Calculated properties

rev-vdW-DF2 gives the L12 Al3Ti (111) surface (thickness t = 9.1 Å) (remark: doubtful: it includes the strain energy of another functional's geometry) a γ_surf of 1.1 J m-2.
HSE06 predicts that the (111) surface of Rb2ReCl6 [Fm-3m] (5.7 Å film) (remark: not the ground state) has a calculated electronic band gap of 3.1 eV.
vdW-DF3-opt1 predicts that Hf2Nb2SSe3Te4 [P1] (remark: doubtful: it includes the strain energy of another functional's geometry) has a mixing energy relative to HfNbSe2Te2 and HfNbS2Te2 in the Cm structure of 3.993 meV per atom.
HSE06 gives the (100) surface of Mg4ZnSe5 [I-4m2] (6.2 Å film) a γ_surf of 0.5 J m-2.
HSE06 gives Zn substituting for Hg in Cs2HgF5 [P4/mmm] (1 in 4) a density of states within about 0.4 eV of the Fermi energy of 0.270 states/eV per atom.
r2SCAN+D3(BJ) gives the (010) surface of Mg6S5Se [C2/m] (11.1 Å film) an ionization potential of 5.3 eV.
r2SCAN+SOC predicts that the (100) surface of LaYS3 [P21/m] (15.6 Å film) has an ionization potential of 5.8 eV.
PBEsol+DMFT gives Cu3NiSe3Te [R3m] a largest screened d-shell local moment in the paramagnetic phase of 0.177 Bohr magnetons, a max. instantaneous d moment of 1.097 Bohr magnetons and a quasiparticle mass enhancement of 1.198.
SCAN+rVV10 predicts that spinel Ag2MoO4 has a mean atomic volume of 14 Å3/atom. When it is measured, the volume is 14.45 Å³/atom (298 K, diffraction).
PBEsol predicts that a neutral Na-on-In antisite in NaCd2InS4 [I-42m] (32-atom cell, from the pure elements) has a defect formation energy of 2.8 eV.
PBEsol gives the (010) surface of NbW4Mo2 [Fmm2] (8.9 Å film) a γ_surf of 3.3 J m-2.
rVV10 gives the As(S) defect (site 4 of 4) in S2Se2VW [P1] (site fraction 1/8) a density of states within about 0.4 eV of the Fermi energy of 0.640 states/eV per atom.
r2SCAN predicts that AsBiPSn4 [P21/m] has a density of states within about 0.4 eV of the Fermi energy of 0.346 states/eV per atom and a mixing energy relative to Sn4BiP2 and Sn4BiAs2 in the R-3m structure of 2.194 meV per atom.
PBEsol gives the Ga(Al) defect (site 1 of 6) in Al6Cu3Rh [P3m1] (site fraction 1/18) a density of states within about 0.4 eV of the Fermi energy of 0.196 states/eV per atom.
HSE06+D3(BJ) gives Se substituting for Si in SiS2 [P21/c] (1 in 12) a calculated max. energy gap near EF of 2.682 eV and a calculated E_gap (HOMO-LUMO) of 2.682 eV.
r2SCAN gives KAg2 [P63/mmc] a density of states within about 0.4 eV of the Fermi energy of 0.259 states/eV per atom.